First-principles data

formula & space group & case & functional & remark & net magnetic moment μ [μB/atom] & experiment \\
\hline
AgCrHfS4 & P2/m & - & r2SCAN & - & 0.43 & - \\
La1 Mn1 Si1 & P4/nmm, No. 129 & spins ferromagnetic & r2SCAN & - & 0.62 & La1 Mn1 Si1 (PbFCl type, P4/nmm): saturation moment per atom 0.08 μB \\
Fe1 La1 O3 & R$\bar{3}$c, No. 167 & started as R3c & revPBE & - & 0.60 & Fe1 La1 O3 (orthorhombic perovskite, Pnma): saturation moment per atom 0.0088 μB (single crystal, in a saturating field, weak ferromagnetic moment of canted antiferromagnet, bulk) \\
ThCr2Si2-type BaCo$_{2}$As$_{2}$ & I4/mmm, No. 139 & spins alternating (001) planes & LAK & - & 0.00 & - \\
Co1 Ni1 Pt1 & P3m1, No. 156 & +1.5% uniaxial strain along [11-20], other dimensions held & PBEsol & - & 0.89 & - \\
Fe5B2P & I4/mcm & +4.5% biaxial strain in the (001) plane, other dimensions held & PBEsol & - & 1.15 & unstrained Fe5B2P (tetragonal, I4/mcm): saturation moment per atom 1.08 μB (extrapolated to 0 K) \\
CrFeNi2P2 & P-62m & +1.5% biaxial strain in the (0001) plane & PBE & - & 0.62 & - \\
C1 Mn2 O4 & Fddd, No. 70 & - & r2SCAN & - & 0.00 & - \\
Mn1 O8 Sr3 V1 & R3m, No. 160 & +3% biaxial strain in the (0001) plane & LDA+U & - & 0.15 & - \\
Mn2 S1 Se1 & P4mm, No. 99 & +1.5% biaxial strain in the (001) plane, other dimensions held & rVV10 & - & 0.00 & - \\
Ba2 Hf1 O6 Ru1 & Fm$\bar{3}$m, No. 225 & +1.5% uniaxial strain along [001] & r2SCAN & - & 0.20 & - \\
MnRu2NiAl4 & Cmmm & - & PW91 & - & 0.25 & - \\
CoC2N2S2 & - & sheet, +1.5% uniaxial strain in its plane, at right angles to a shortest lattice vector & PBE & - & 0.14 & - \\
L10 CoPt & - & spins ferromagnetic & r2SCAN & - & 1.25 & CoPt (P4/mmm): net moment 1.2 μB/atom \\
Bi1 Fe1 & Cmcm, No. 63 & - & r2SCAN+rVV10 & not the ground state & 0.00 & - \\
As1 Br1 Mn2 & P3m1, No. 156 & at 4 GPa & r2SCAN & - & 0.00 & - \\
Fe1 Pt3 & P4/mmm, No. 123 & +1.5% biaxial strain in the (001) plane & PBE & - & 0.00 & unstrained Fe1 Pt3 (disordered fcc, Fm-3m): saturation moment per atom 1 μB (disordered by cold working, low temperature) \\
O3 Pb1 Ru1 & Pm$\bar{3}$m, No. 221 & - & PBEsol & - & 0.24 & - \\
Ge1 Hg1 Ir4 Mn2 & R$\bar{3}$m, No. 166 & +3% biaxial strain in the (0001) plane & r2SCAN & - & 1.06 & - \\
NiAs2O6 & P-31m & - & RPBE & - & 0.22 & - \\
TiMnGa2 & Cmmm & - & PBEsol & - & 0.55 & - \\
Hf1 Mo2 O8 Ti1 & Immm, No. 71 & - & PBEsol & - & 0.33 & - \\
Ce1 O1 P1 Ru1 & P4/nmm, No. 129 & at 15 GPa & PBE & doubtful: the run may have ended in a false, metastable or unconverged electronic or spin state & 0.00 & Ce1 O1 P1 Ru1 (tetragonal ZrCuSiAs type, P4/nmm) at ambient pressure: saturation moment per atom 0.3 μB (single crystal, in a saturating field, in the basal plane, magnetization) \\
As2 Bi1 Br2 V1 & Pmm2, No. 25 & - & LDA & - & 0.00 & - \\
Ag6 Mn2 Na8 O9 & P$\bar{3}$, No. 147 & - & r2SCAN & - & 0.00 & - \\
Fe1 Ge1 Ta1 & P$\bar{6}$2m, No. 189 & on the lattice of CrFeGe & PBEsol & - & 0.38 & - \\
Fe3 Mn2 & C2/m, No. 12 & - & LDA (VWN) & - & 1.58 & - \\
MnFePt3Ni3 & P-4m2 & on the lattice of MnFeCo3Ni3 & PBEsol & - & 1.02 & - \\
Fe9 Ni1 Pd2 & P4/mmm, No. 123 & - & AM05 & - & 2.13 & - \\
Cd1 F9 Na3 Ni2 & P4/mmm, No. 123 & - & PBE+U & - & 0.00 & - \\
Mn1 O6 Ru2 & R$\bar{3}$m, No. 166 & - & PBE+U & - & 0.16 & - \\
Ba1 Cr2 O6 Sr1 & Fm$\bar{3}$m, No. 225 & +3% biaxial strain in the (001) plane, other dimensions held & PBEsol & - & 0.00 & - \\